Calculated properties

Ag2Se (space group Pn-3m) by M11 -> calculated VBM–CBM gap 7.48 eV; vs measured: Ag2Se (P212121): band gap = 0.2 eV (polycrystal)
Zr6InSi (space group P-6m2) by r2SCAN meta-GGA -> calculated VBM–CBM gap 0.00 eV
ordered MgHfPt2Sb0.5As1.5 (space group C2), under biaxial strain of -2.4% in the (001) plane, other dimensions fixed by HSE06 hybrid DFT (remark: doubtful: the gap is so narrow that the bands may be crossed or inverted) -> calculated VBM–CBM gap 0.12 eV
Mg3Pt2Cd2 (space group R-3m) by GGA-PBEsol -> calculated VBM–CBM gap 0.00 eV